compound  symmetry  theory  remark  formation energy from the elements [eV atom⁻¹]  expt.
Mg2LaAg  F-43m  optB86b-vdW  -  -0.19  -
LiSnH  P2_1/m  PET-MAD-S 1.6 (machine-learned potential)  -  -0.10  -
Cs2Na3LiSbAs  Pm  PBEsol+D3  -  -0.51  -
ZnGeO3  C2/c  MACE-MPA-0 (machine-learned potential)  -  -1.71  -
GeIn2Te4  R3m  rVV10  -  -0.20  -
AlBiO3  C2/m  MACE-MPA-0 (machine-learned potential)  -  -2.20  -
Pb2CdSnSe4  P2/m  hybrid DFT (HSE06)  -  -0.54  -
MoTi2SiC4  P3m1  DFT (r2SCAN)  -  -0.10  -
MgFeGa  I4mm  DFT (r2SCAN)  not the ground state; doubtful  0.08  -
Mo2SiGe  P2/m  hybrid DFT (HSE06)  -  0.13  -
LiLaS2  I4_1/amd  DFT (PBEsol)  -  -1.84  -
K3LaBr6  C2/m  DFT-LDA  doubtful: it includes the strain energy of another functional's geometry  -2.06  -
V5WN6  P-62m  DFT (r2SCAN)  -  -1.25  -
Zr2Co  I4/mcm  WC  doubtful: it includes the strain energy of another functional's geometry  -0.27  formation enthalpy -79.19 kJ/mol (298 K, direct synthesis calorimetry)
Sr2TlTaO6  Fm-3m  BEEF-vdW  -  -2.42  -
Ta2NbGeSi5  C2  DFT-LDA  doubtful: it includes the strain energy of another functional's geometry  -0.53  -
As4Se3  R-3m  DFT-LDA  doubtful: it includes the strain energy of another functional's geometry  -0.08  -
BaSr2Bi2  P-3m1  hybrid DFT (HSE06)  -  -1.08  -
NaKBr2  Fm-3m  DFT (r2SCAN)  -  -1.86  -
SnGe  C2/m  PET-OMat-S (machine-learned potential)  -  0.14  -
BaZn2  P6/mmm  DFT (PBEsol)  -  -0.15  -
AgHg2BSe2S2  Pmn2_1  PET-MAD-S 1.6 (machine-learned potential)  -  -0.26  -
Hg5S3SeTe  R3m  hybrid DFT (HSE06)  doubtful: it includes the strain energy of another functional's geometry  -0.22  -
V4GeTe8  F-43m  SevenNet-l3i5 (machine-learned potential)  -  -0.34  -